First-principles data

At the DFT-PBEsol level, CdHg₂Zn₂Se₅ (R3m) shows an atomic volume of 26.0 A^3/atom.
At the DFT-HSE06 level, Ga₂SbTe₄ (I4/m) shows an atomic volume of 32.4 A^3/atom.
At the r2SCAN+rVV10 level, PtNi₃O₆ (R3) (biaxially strained by +2% in the (0001) plane) shows an atomic volume of 9.8 A^3/atom.
At the PET-OMAD-S (machine-learned potential) level, ordered TaAs₀.₅P₀.₅ (Pmc2₁) shows an atomic volume of 16.5 A^3/atom.
At the DFT (LDA) level, YRh₃P (I4mm) shows an atomic volume of 15.7 A^3/atom.
According to DFT-PBEsol, Cu₂CoIrS₄ (Pm) has an atomic volume of 16.7 A^3/atom.
At the DFT-PBEsol level, perovskite barium tin oxide shows an atomic volume of 14.0 A^3/atom. Experimentally, it has a volume of 13.87 Å³/atom (diffraction).
According to HISS, ScHfMo₄ (F4̄3m) (P = 2.5 GPa) has an atomic volume of 17.5 A^3/atom.
At the DFT-PBEsol level, ZrSnTe (P4/nmm) shows an atomic volume of 23.7 A^3/atom.
According to sX-LDA, La₃AlO (Pm3̄m) has an atomic volume of 24.7 A^3/atom.
At the HSE12s level, Nb₅Mo₃ (P4/mmm) (P = 3 GPa) shows an atomic volume of 16.5 A^3/atom.
At the DFT-r2SCAN level, MoN (molybdenum mononitride) (P6₃/mmc) (P = 4.5 GPa) shows an atomic volume of 9.9 A^3/atom. Experiment gives MoN (P63mc) at ambient pressure a volume of 10.01 Å³/atom (diffraction).
According to rMS-RPBEl, RuAuZn2 (Fm-3m) has an atomic volume of 14.2 A^3/atom.
At the DFT-HSE06 level, ordered Ga₀.₅Al₀.₅Sb (P3m1) (-1% [0001] uniaxial strain) shows an atomic volume of 29.0 A^3/atom.
At the HSEsol+SOC level, HfCu₂Zn (P4/mmm) shows an atomic volume of 14.9 A^3/atom.
According to MS2, Zr₂NbC₂N (P3̄m1) has an atomic volume of 12.1 A^3/atom.
At the vdW-DF2 level, Sr₂GeO₄ (strontium orthogermanate) (P2₁/m) shows an atomic volume of 17.0 A^3/atom.
At the DFT-PBEsol level, InAl₃SbAs₃ (P3m1) (biaxially strained by +3% in the (101̄0) plane) shows an atomic volume of 26.6 A^3/atom.
According to DFT-PBEsol, Rb₂ZrClI₃Br₂ (Cm) (+2% [001] uniaxial strain) has an atomic volume of 37.5 A^3/atom.
According to PET-MAD-S 1.6 (machine-learned potential), SrYLiSe₃ (Cmcm) has an atomic volume of 25.2 A^3/atom.
At the MACE-MPA-0 (machine-learned potential) level, SiZr₂TiO₈ (Cmm2) shows an atomic volume of 11.2 A^3/atom.
At the DFT-r2SCAN level, InAlAsBi (P4̄m2) shows an atomic volume of 30.1 A^3/atom.
At the DFT-HSE06 level, Na₂ZnO₂ (R3̄m) shows an atomic volume of 15.0 A^3/atom.
According to DFT-PBEsol, CaAg₄P₂ (Cmmm) (biaxially strained by -0.8% in the (001) plane) has an atomic volume of 17.6 A^3/atom.